Calculated properties

DFT-r2SCAN run on Ni₂YbGe₂ (space group I4/mmm) (remark: doubtful: the average over energy may be far from the value at the Fermi level itself, and can even change the other way) finished: density of states N(E) averaged over approximately EF ± 0.4 eV = 2.583 states/eV per atom
DFT-PBEsol run on Ni₅Ti, (010) surface slab, approximately 10 Å thick finished: vacuum work function = 4.72 eV
r2SCAN+SOC run on GaSc₂Y₃N₆ (space group Cm), C atom occupying a N lattice site (CN) (next to 2 Ga, 3 Sc and 1 Y), 1/18 substitution (remark: doubtful: it includes the strain energy of another functional's geometry) finished: substitution energy = 3.17 eV
DFT-PBEsol run on V₂NiS₄ (space group C2/m) finished: formation energy per atom = -0.94 eV atom⁻¹
DFT-PBEsol run on Ni₂GeO₄ (space group I4₁/amd), Bi atom occupying a Ge lattice site (BiGe), 1/4 substitution finished: total spin moment per cell = 15 μ_B, highest spin magnetic moment among all atomic sites = 1.495 μ_B
DFT-r2SCAN run on Ga₄Co₅Mg(101) (space group P4/mmm), 11.2 Å slab (remark: doubtful) finished: highest spin magnetic moment among all atomic sites = 1.927 μ_B, density of states N(E) averaged over approximately EF ± 0.2 eV = 0.396 states/eV per atom, spin polarisation of the electronic states near the Fermi level = 11.78 %
DFT-r2SCAN run on Pd₂ScLa(110) (space group P4/mmm), 4.8 Å slab finished: surface energy σ = 0.87 J/m2
DFT-HSE06 run on HfZr4C5 (space group C2/m) finished: density of states N(E) averaged over approximately EF ± 0.4 eV = 0.107 states/eV per atom
DFT-PBEsol run on Al₂CuSc₃(101) (space group P4/mmm), 12.3 Å slab finished: vacuum work function = 3.55 eV
r2SCAN+D3(BJ)-ATM run on SrLaAgSTe2 (space group Cmcm), (010) surface, 7.2 Å film finished: calculated energy gap = 1.58 eV
DFT-PBEsol run on Mo₃VTa₂(101) (space group P4/mmm), 9.0 Å slab finished: density of states N(E) averaged over approximately EF ± 0.2 eV = 0.854 states/eV per atom
PET-OMat-S (machine-learned potential) run on Pt₂Ta (space group I4/mmm) finished: atomic volume = 16.4 Å3/atom; vs expt.: Pt2Ta (Cmcm): volume 15.90 Å³/atom (diffraction)
PET-OMat-S (machine-learned potential) run on CoNi2Ir (space group P4/mmm) (remark: doubtful: the cell and its end members may not have kept one structure) finished: mixing enthalpy with respect to Pm-3m CoIr₃ and Pm-3m CoNi₃ = 24.47 meV/atom
DFT-PBEsol run on Cd₂RaSb₂ (space group P-3m1) finished: atomic volume = 32.7 Å3/atom
rVV10 run on MnFeBr4 (space group R-3m), neutral H interstitial, 24-atom cell (remark: doubtful: the cell, or its vacuum, may be too small for this result) finished: density of states N(E) averaged over approximately EF ± 0.4 eV = 0.297 states/eV per atom
DFT-PBEsol run on Rh3In (space group Pmmn) finished: density of states N(E) averaged over approximately EF ± 0.2 eV = 1.075 states/eV per atom
MS-B86bl run on NiPdCaP₂(100) (space group I-4m2), 4.0 Å slab finished: calculated energy gap = 0.00 eV
PBEsol+DMFT run on PtNiAgO₄ (space group Imma), neutral Ni monovacancy (VNi), calculated in a cell of 28 atoms finished: max. long-lived d moment (PM state) = 1.518 μ_B, largest unscreened (instantaneous) d-shell local moment = 1.690 μ_B
DFT-r2SCAN run on BiInO3 (space group Pna21), (100) surface, 11.9 Å film finished: calculated energy gap = 2.89 eV
DFT-PBEsol run on Ba5NbN4F2 (space group Amm2), P substituting for N (4-fold site), 1 in 16 finished: substitution energy = 0.33 eV
r2SCAN+rVV10 run on L21 Fe₂TiSi(110), 9.9 Å slab finished: vacuum work function = 4.49 eV
DFT-r2SCAN run on Sr₄As₂Te (space group I4₁/amd), neutral Te-on-As antisite defect (TeAs), calculated in a cell of 28 atoms finished: average outward displacement of the defect's nearest neighbors = 0.189 Å, max. displacement of host atoms = 0.217 Å
DFT-r2SCAN run on Ir₇Co₄Fe (space group P2/m) finished: atomic volume = 13.0 Å3/atom
MS0 run on ZrYAs(100) (space group P4/nmm), 6.1 Å slab finished: density of states N(E) averaged over approximately EF ± 0.2 eV = 0.989 states/eV per atom
PET-MAD-S 1.6+D3(BJ) (machine-learned potential) run on 2H-WSe₂, C atom occupying a Se lattice site (CSe), 1/16 substitution finished: substitution energy = 2.87 eV
vdW-DF3-opt1 run on Hf2Nb2CN2 (space group Imm2), (010) surface, 11.1 Å film finished: vacuum work function = 3.54 eV
DFT-PBEsol run on NiCoMn₂(100) (space group I-4m2), 5.2 Å slab (remark: doubtful) finished: surface energy σ = 3.01 J/m2
DFT-PBEsol run on Zn₂Cd₃SeTe₄(010) (space group Imm2), 8.8 Å slab finished: EA = 3.95 eV
HSEsol run on Al₃NiIr₂Y₃(10-10) (space group P-62m), 12.0 Å slab finished: vacuum work function = 3.05 eV
DFT-HSE06 run on AlAgZr(10-10) (space group P-62m), 17.6 Å slab (remark: doubtful: it includes the strain energy of another functional's geometry) finished: surface energy σ = 1.91 J/m2
DFT-PBEsol run on AlB₂ (space group P6/mmm), Ti atom occupying an Al lattice site (TiAl), 1/24 substitution (remark: doubtful) finished: substitution energy = -2.60 eV
PET-OMAD-S (machine-learned potential) run on Ga₂MoTi₃ (space group Cmmm) finished: formation energy per atom = -0.45 eV atom⁻¹